According to DD-RSH-CAM, SrZrO3 (R3c) has a computed band gap of 6.7 eV.
According to PBEsol+D3(BJ), GaBP2 (#156) (+3% biaxial strain in the (0001) plane) has a computed band gap of 0.2 eV.
At the HSE06+D3(BJ) level, ordered VSe0.75S1.25 (#8) shows a computed band gap of 0.0 eV.
According to vdW-DF, InGaSSe2 (Cc) (-1.5% biaxial strain in the (010) plane) has a computed band gap of 0.8 eV.
In experiments on BeO (P63mc), the band gap is 10.6 eV. According to sX-LDA, β-BeO has a computed band gap of 8.9 eV.
According to B3PW91, ordered K0.5Na0.5CuSe (#164) has a computed band gap of 1.6 eV.
At the HSE level, GeC2N2S2 (P-1) shows a computed band gap of 2.9 eV.
At the HSE level, Ca2Ge (Fm-3m) shows a computed band gap of 1.0 eV.
At the r2SCAN+D3(BJ) level, Sc3Ru2Si (#123) shows a computed band gap of 0.0 eV.
At the HISS level, ordered Ga0.5Al0.5As (#12) (on the lattice of GaAlP2) shows a computed band gap of 0.8 eV.
According to HISS, V3B4 (#71) (+1% uniaxial strain along [100]) has a computed band gap of 0.0 eV.
At the HSE level, NaInF2Cl2 (#123) shows a computed band gap of 4.5 eV.
In the lab, Li2ZrO3 (C2/c) shows a smallest direct gap of 5.5 eV (powder, UV-vis diffuse reflectance). At the SCAN+rVV10 level, Li2ZrO3 (#65) shows a computed band gap of 4.1 eV.
At the HSE level, V4ZnSnC2 (#187) shows a computed band gap of 0.0 eV.
At the DSH level, RbClF (#139) shows a computed band gap of 7.6 eV.
According to WC, SrAuZnSi2 (I-4m2) has a computed band gap of 0.0 eV.
According to GGA-PBEsol, MgLaY (Cmcm) has a computed band gap of 0.0 eV.
At the GW (G₀W₀@PBE) level, KAgZn3S4 (Cm) shows a computed band gap of 2.1 eV.
At the GFN1-xTB (tight binding) level, SnSi3Ge3C (#8) shows a computed band gap of 0.0 eV.
According to vdW-DF-cx, ordered In0.5Ga0.5Y2Sb3 (#8) has a computed band gap of 0.0 eV.
At the HSE12s+SOC level, Nb2VWAl2 (#12) shows a computed band gap of 0.0 eV.
At the SG4 level, K3F2Br (Immm) shows a computed band gap of 4.7 eV.
At the HSE03 level, V2Co (#140) (on the lattice of Ta2Co) shows a computed band gap of 0.0 eV.
At the HSE12 level, ScYN2 (#59) shows a computed band gap of 1.3 eV.
At the HSE level, BaMgSe2O6 (R-3) shows a computed band gap of 5.8 eV.
According to OFR2, Mo2RuNi (#25) has a computed band gap of 0.0 eV.
At the HSE level, hexagonal ZrO (P-62m) (+1.6% uniaxial strain along [1-100], other dimensions held) shows a computed band gap of 0.0 eV.
According to HSE, AcCuOTe (#129) (+2% biaxial strain in the (001) plane, other dimensions held) has a computed band gap of 2.2 eV.
In the lab, unstrained ZnGeAs2 (chalcopyrite, I-42d) shows a band gap of 1.15 eV (300 K). At the PBEsol+D3(BJ) level, ZnGeAs2 (#160) (on the lattice of ZnSnAs2) shows a computed band gap of 0.0 eV.
When SrFeO3 (Pm-3m) is measured, the band gap is 0.0 eV (film, ellipsometry). According to HISS, cubic perovskite SrFeO3 (+4.5% uniaxial strain along [001], other dimensions held) has a computed band gap of 0.0 eV.
According to OFR2, Si5C3SnGe (Cm) has a computed band gap of 0.0 eV.
According to B1WC, Mg3ZnO4 (P4/mmm) (-4.5% uniaxial strain along [100], other dimensions held) has a computed band gap of 4.4 eV.